DFT results

| Formula | Space group | Case | Functional | Remark | Result | experiment |
|---|---|---|---|---|---|---|
| Pt3ZnO6 | #65 | ε_[100] = +1.5%, uniaxial | DFT-PBEsol | doubtful: the gap is so narrow that the bands may be inverted | hole mass (harmonic mean over directions) 0.875 m_e | - |
| Ta2NbW2C5 | #166 | - | PET-MAD-S 1.6 (machine-learned potential) | - | volume 10.8 Å³ per atom | - |
| yttrium orthoaluminate (YAlO3) | #167 | - | GW (G0W0@PBE) | - | calculated band gap 7.15 eV | - |
| Zn2SSe | #160 | - | PW91 | - | calculated smallest direct gap 1.421 eV | - |
| ZrPtP2Br2 | #6 | - | PBE+D3(BJ) | - | mean distance from the Br site to its first shell of neighbours 2.669 Å | - |
| cubic SrTiO3 | Pm-3m | started as Pm-3m | rigid-ion Morse (force field) | - | bulk modulus 169 GPa | bulk modulus = 174.1 GPa (perovskite, cubic, 298 K, adiabatic, from single-crystal elastic constants, ultrasonic pulse) |
| VPb3 | #223 | - | DFT-r2SCAN | doubtful: it includes the strain energy of another functional's geometry | formation energy 0.36 eV per atom | - |
| InGaAs2 | #156 | (0001) biaxial strain, ε = -0.5% | DFT-PBE | - | lowest optical phonon at the zone centre (negative if imaginary) 45.14 cm⁻¹ | - |
| HfSnO4 | #11 | - | SevenNet-l3i5 (machine-learned potential) | - | formation energy -2.51 eV per atom | - |
| ScGaN2 | #166 | - | GW (G0W0@PBEsol) | - | calculated band gap 2.63 eV | - |
| NbMo2TaS8 | Imm2 | - | PBE+D3(BJ) | - | density 5.555 g/cm³; mean distance to the nearest neighbour 2.430 Å; lattice constant a 3.225 Å; lattice constant b 23.96 Å; lattice constant c 5.588 Å; mean distance from the Ta site to its 6 nearest neighbours 2.447 Å | - |
| K2Sn2Se5 | #15 | (010) biaxial strain, ε = +1% | PET-OMat-S (machine-learned potential) | - | energy relative to the unstrained cell 0.726 meV/atom; mean in-plane stress, positive in tension 0.360 GPa | - |
| SiGe3O8 | Immm | -3% biaxial strain in the (001) plane | PET-OMat-S (machine-learned potential) | - | volume 8.8 Å³ per atom | - |
| NiRh2Sn | #225 | - | DFT-PBE | - | magnetic moment 0.25 μB per atom | saturation moment per atom = 0.15 μB (L2_1 Heusler, 4.2 K, in 66 kOe field) |
| Li2CdSiSe4 | #82 | - | HSE06@PBE | - | calculated band gap 3.20 eV | - |
| MoSSe | #187 | - | PBE+D3(BJ) | - | volume 18.4 Å³ per atom | - |
| L21 Ru2FeSi | - | - | DFT-PBE | - | mean Fermi velocity 3.276 10⁵ m/s; largest spin moment on one atom 2.932 μB | ordered moment = 3.7 μB (Heusler, L21/B2, for Fe, 4.2 K) |
| Ni2GeSi | #4 | (001) biaxial strain, ε = +2.4% | DFT-PBEsol | - | density of states within about 0.2 eV of the Fermi level 0.377 states/eV per atom; energy relative to the unstrained cell 6.551 meV/atom; mean in-plane stress, positive in tension 3.613 GPa | - |
| SnSi3Ge4 | P3m1 | - | SevenNet-0 (machine-learned potential) | - | volume 23.6 Å³ per atom | - |
| Zn2SnSiO6 | #146 | (0001) biaxial strain, ε = +2.4% | HSE06@PBE | - | calculated band gap 3.76 eV | - |
| CuGaSTe | #160 | ε_[0001] = -1%, uniaxial | r²SCAN+rVV10 | - | calculated band gap 0.27 eV | - |
| LaCu2InO4 | #12 | (001) biaxial strain, ε = +1% | DFT-PBE | - | lattice constant a 11.81 Å; lattice constant b 3.680 Å; lattice constant c 6.202 Å; density 5.593 g/cm³; mean distance to the nearest neighbour 1.951 Å; shortest distance from In to its first shell of neighbours 2.193 Å | - |
| Al3As2Sb | #119 | (001) biaxial strain, ε = -1% | DFT (LDA) | - | calculated band gap 1.14 eV | - |
| TiVO4 | #7 | under +3.38% shear between [001] and [010] | DFT-PBEsol | - | magnetic moment 0.17 μB per atom | - |
| Cd3GaN | #221 | - | LAK | - | volume 20.6 Å³ per atom | - |
| tungsten triselenide (WSe3) | #63 | - | DFT-PBEsol | - | formation energy 0.23 eV per atom | - |
| Sc2GaAlO6 | Cm | on the lattice of In2GaAlO6 | DFT-PBE | - | calculated band gap 3.17 eV | - |
| K4Fe2O5 | #14 | - | DFT-r2SCAN | - | largest spin moment on one atom 3.840 μB | - |
| ScInGa2O6 | #164 | - | SevenNet-l3i5 (machine-learned potential) | - | lowest optical phonon at the zone centre (negative if imaginary) 93.40 cm⁻¹ | - |
| In2GaAl3P6 | #156 | - | DFT (LDA) | - | hole mass (harmonic mean over directions) 0.294 m_e | - |
| thorium brannerite (ThTi2O6) | - | - | SevenNet-l3i5 (machine-learned potential) | without LO-TO splitting | highest zone-center phonon 736 cm⁻¹ | highest zone-centre phonon = 765 cm⁻¹ (brannerite (monoclinic), ceramic, Raman spectroscopy) |
| Hf3Ni2Si3 | Cmcm | +0.5% biaxial strain in the (001) plane | PBE+SOC | - | density of states within about 0.4 eV of the Fermi level 0.476 states/eV per atom | - |